First-principles data

With DFT-r2SCAN, we obtain for AlBN2 (No. 160) (at p = 20 GPa) (remark: doubtful) a lattice thermal conductivity parallel to c (300 K) of 67.41 W/m·K.
With DFT-r2SCAN, we obtain for In4AlSb5 (No. 160) (remark: doubtful: two programs disagree under PBEsol) a lattice thermal conductivity parallel to c (300 K) of 8.834 W/m·K.
With DFT-r2SCAN, we obtain for Ga3AlAs3Sb (R3m) (remark: doubtful) a lattice thermal conductivity parallel to c (300 K) of 18.50 W/m·K.
Calculations on 1T-HfS2 with rev-vdW-DF2 (remark: doubtful: two programs disagree under rev-vdW-DF2) yield a lattice thermal conductivity parallel to c (300 K) of 3.239 W/m·K.
Calculations on In3AlSb4 (No. 156) with DFT-PBEsol (remark: doubtful) yield a lattice thermal conductivity parallel to c (300 K) of 6.861 W/m·K.
Calculations on InGaAl3N5 (No. 160) with DFT-r2SCAN (remark: doubtful) yield a lattice thermal conductivity parallel to c (300 K) of 27.29 W/m·K.
Calculations on In2Ga3AlP6 (P3m1) with DFT-r2SCAN (remark: doubtful) yield a lattice thermal conductivity parallel to c (300 K) of 24.79 W/m·K.
With DFT-PBEsol, we obtain for SnGeSi4 (I-4m2) (remark: doubtful: two programs disagree under PBEsol) a lattice thermal conductivity parallel to c (300 K) of 24.28 W/m·K.
As measured, SnS2 (P-3m1) has a thermal conductivity of 3.45 W/(m K) (nanostructure, 16 nm, in the basal plane, 295 K, microfabricated thermoelectric measurement platform). Calculations on 2H-SnS2 (P-3m1) (at 1.5 GPa) with r²SCAN+D3(BJ) (remark: doubtful: two programs disagree under rev-vdW-DF2) yield a lattice thermal conductivity parallel to c (300 K) of 3.942 W/m·K.
With DFT-r2SCAN, we obtain for Cd2Hg3Zn3Se8 (No. 156) (remark: doubtful) a lattice thermal conductivity parallel to c (300 K) of 0.405 W/m·K.
Calculations on SrAl2TiO6 (R-3) with DFT-PBEsol (remark: doubtful) yield a lattice thermal conductivity parallel to c (300 K) of 4.635 W/m·K.
Calculations on LaSc3O6 (No. 148) with DFT-PBEsol (remark: doubtful) yield a lattice thermal conductivity parallel to c (300 K) of 3.431 W/m·K.
In experiments on CdSe (P63mc), the thermal conductivity is 6.9 W/(m K) (hexagonal, single crystal, along c, undoped). Calculations on wurtzite CdSe (P63mc) with DFT-PBEsol (remark: doubtful) yield a lattice thermal conductivity parallel to c (300 K) of 8.470 W/m·K.
With DFT-PBEsol, we obtain for KNa2CuO2 (No. 139) (remark: doubtful) a lattice thermal conductivity parallel to c (300 K) of 1.818 W/m·K.
With DFT-PBEsol, we obtain for ZrCuSiAs-type LaZnAsO (remark: doubtful: two programs disagree under PBEsol) a lattice thermal conductivity parallel to c (300 K) of 3.335 W/m·K.
With DFT-PBEsol, we obtain for BaTa2O6 (No. 123) (remark: doubtful: two programs disagree under PBEsol) a lattice thermal conductivity parallel to c (300 K) of 4.902 W/m·K and a linear birefringence (e-ray index minus o-ray index) of -0.035.
Calculations on MgCdO2 (No. 160) with DFT-r2SCAN (remark: doubtful: two programs disagree under PBEsol) yield a lattice thermal conductivity parallel to c (300 K) of 15.27 W/m·K.
With DFT-PBEsol, we obtain for CdCN2 (R-3m) (+0.75% uniaxial strain along [1-100]) (remark: doubtful) a lattice thermal conductivity parallel to c (300 K) of 7.382 W/m·K.
Calculations on LaAlCO (P63mc) with DFT-r2SCAN (remark: doubtful: two programs disagree under PBEsol) yield a lattice thermal conductivity parallel to c (300 K) of 10.61 W/m·K.
Calculations on Cd4HgS5 (No. 82) with DFT-r2SCAN (remark: doubtful) yield a lattice thermal conductivity parallel to c (300 K) of 2.281 W/m·K.
With DFT-r2SCAN, we obtain for Mg3Cd2ZnS6 (No. 156) (remark: doubtful) a lattice thermal conductivity parallel to c (300 K) of 4.164 W/m·K.
Calculations on In3AlAs4 (No. 156) with DFT-PBEsol (remark: doubtful) yield a lattice thermal conductivity parallel to c (300 K) of 12.07 W/m·K.
Calculations on HgZnTe2 (No. 122) with DFT-PBEsol (remark: doubtful) yield a lattice thermal conductivity parallel to c (300 K) of 2.073 W/m·K.
Calculations on Sc4In2GaN7 (No. 160) with DFT-PBEsol (remark: doubtful) yield a lattice thermal conductivity parallel to c (300 K) of 4.679 W/m·K.